Computed values

* In8TeSSe6 (P3m1): r2SCAN+D3(BJ) a-axis lattice constant 4.042 Å, unit cell dimension c 33.93 Å
* Cr2MoO9 (Cmmm): PBE formation energy -1.51 eV per atom
* Pb4SSeTe2 (C2/m), (010) surface, 6.6 Å film: r²SCAN workfunction 4.41 eV
* WMoSe3Te (C2/m): PBE calculated direct band gap 1.008 eV
* ordered Si0.5Ge0.25Sn0.25 (11-20) (P3m1), 6.1 Å film, hydrogen-capped: PBE ionization potential (IP) 4.99 eV
* Ni2MnIn (Fm-3m): PBE DOS near E_F (about ±0.2 eV) 0.661 states/eV per atom, ⟨v_F⟩ 4.602 10⁵ m/s, spin polarisation in the vicinity of the Fermi level -33.07 %, maximum site-projected spin moment 3.462 Bohr magnetons; vs experimental value: ordered moment = 3.7 μB (for Mn, 15 K, XMCD)
* Janus SnSSe: PBE+D3(BJ) average volume per atom 24.0 Å³ per atom
* Al3PAs2 (11-20) (P3m1), 4.0 Å film: HSE03 calculated direct band gap 2.747 eV
* In2GaP3 (Imm2): WC calculated energy gap 0.75 eV
* VMoGe4 (P21/m): PET-OMat-S (machine-learned potential) lowest optical phonon frequency at Γ (imaginary shown as negative) 95.98 1/cm
* Zr2GaSb (Amm2), (010) surface, 5.8 Å film: PET-OMAD-S (machine-learned potential) specific surface energy 1.72 J/m^2
* SiGe (P3m1), (11-20) surface, 7.9 Å film, hydrogen-capped: PBE ionization potential (IP) 4.31 eV